We ran r²SCAN on Li2ZnMnF6 (space group R-3) and found that its calculated Eg is 3.35 eV. We ran r²SCAN on As3Cd2PSi2 (space group C2, no. 5) and found that its shear modulus is 36 GPa and its Young's modulus of elasticity is 94 GPa. When As2Rb2Sn (space group Ibam, no. 72) is calculated with ensemble Monte Carlo (on r2SCAN's valleys corrected by HSE06), the drop in electron drift velocity from its peak to its value at twice the peak field is 36 %, the peak drift velocity vp of electrons is 0.55 10⁷ cm/s, the field E at which electron vd reaches 90% of v_max is 19 kV/cm, the Monte Carlo electron mobility along the field is 300 cm2/V·s, the electron peak-velocity field is 26 kV/cm and the ensemble-averaged electron energy at a field strength of 100 kV/cm is 0.261 eV. When CaHg2Se3 (space group Imm2) is calculated with r2SCAN+rVV10, the V/N is 30.9 A^3/atom. We ran r2SCANh on AgScSe2 (space group P-3m1, no. 164) and found that its net magnetization is 0.00 Bohr magnetons per atom. When BaFGeIn (space group P3m1, no. 156) (temperature: 300, grain: 20, mass of: F, mass: 1.0) is calculated with Boltzmann equation in r2SCAN, with F's mass set to 1, the relative coherence contribution to the lattice thermal conductivity at 300 K (BTE, r2SCAN, one element's mass changed) is 5.28 %, the four-phonon scattering fraction for heat-carrying modes at 300 K from the Boltzmann transport equation with r2SCAN and an altered atomic mass for one element is 23.7 %, the Λ50 at 300 K (phonon BTE, r2SCAN, mass of one element changed) is 13.6 nm, the a-axis lattice thermal conductivity κ_lat at 300 K with mass substitution on one element (r2SCAN, phonon BTE) is 2.43 W/(m K), the b-axis lattice thermal conductivity at 300 K (BTE, r2SCAN) with the atomic mass of one element changed is 2.43 W/(m K) and the c-axis lattice thermal conductivity at 300 K from the Boltzmann transport equation in r2SCAN with the atomic mass of one element altered is 1.12 W/(m K). When C2NY6 (space group C2/m, no. 12) is calculated with r²SCAN, the rms electron velocity at the Fermi level is 3.31 10⁵ m/s, the unscreened plasma frequency along a is 2.26 eV, the plasma frequency ωp along b is 3.08 eV and the intraband plasma frequency for c-axis polarisation is 2.12 eV. We ran G0W0@HSE06 on BiCa3P (space group Pm-3m, no. 221) (start: HSE06) and found that its smallest direct quasiparticle gap from G0W0 on top of HSE06 is 0.77 eV and its difference between the lowest direct and fundamental band gaps (E_dir − Eg) from G₀W₀ on top of HSE06 is 0.00 eV. When Au5V (space group C2/m, no. 12) is calculated with r²SCAN, the compression modulus is 146 GPa. We ran r2SCAN+rVV10 on CaInN (space group P4/nmm, no. 129) and found that its V/N is 18.0 A^3/atom. We ran r²SCAN on rhombohedral Ca3SiO5 (space group R3m) and found that its shear modulus is 54 GPa and its Young's modulus of elasticity is 139 GPa. Measurements on Ca3SiO5 (phase not stated) find a Young's modulus of 135 GPa. We ran r²SCAN on KPd3Tl2 (space group P6/mmm, no. 191) and found that its crystallographic density Dx is 9.58 g/cm^3, its ΔE vs. competing phases is 10 meV atom⁻¹, its E_coh is 3.13 eV atom⁻¹ and its electronic DOS g(EF) is 0.48 per eV per atom. When YCu4Si3 (space group P4/mmm) is calculated with anisotropic Eliashberg theory in r2SCAN, the r2SCAN superconducting critical temperature from the anisotropic Eliashberg equations with any spin–orbit coupling (SOC) correction applied is 0.0 K. When Zr3Pd4Ge4 (space group Immm) is calculated with PBEsol, the crystallographic density Dx is 8.96 g/cm^3, the ΔE vs. competing phases is 58 meV atom⁻¹ and the electronic DOS g(EF) is 0.20 per eV per atom. When ilmenite-type magnesium titanate (element: Ti) is calculated with PBEsol, harmonic, the softest optical mode frequency at q = 0 in GGA-PBEsol (negative if unstable) is 222 cm⁻¹, the ω_max(Γ) (PBEsol, no NAC) is 702 cm⁻¹, the min ωph(q) over cell-doubling q (PBEsol, < 0 if imaginary) is 130 cm⁻¹, the most negative imaginary-mode wavenumber calculated with the PBEsol functional (0 if none) is 0 cm⁻¹, the maximum phonon frequency (PBEsol) is 794 cm⁻¹ and the average phonon frequency (PBEsol) is 393 cm⁻¹. In the lab, MgTiO3 (R-3) shows a highest zone-centre phonon of 714 cm⁻¹ (powder, 293 K, Raman spectroscopy). We ran r²SCAN on ZrCr2 (space group Cmcm) and found that its formation enthalpy is 0.13 eV atom⁻¹.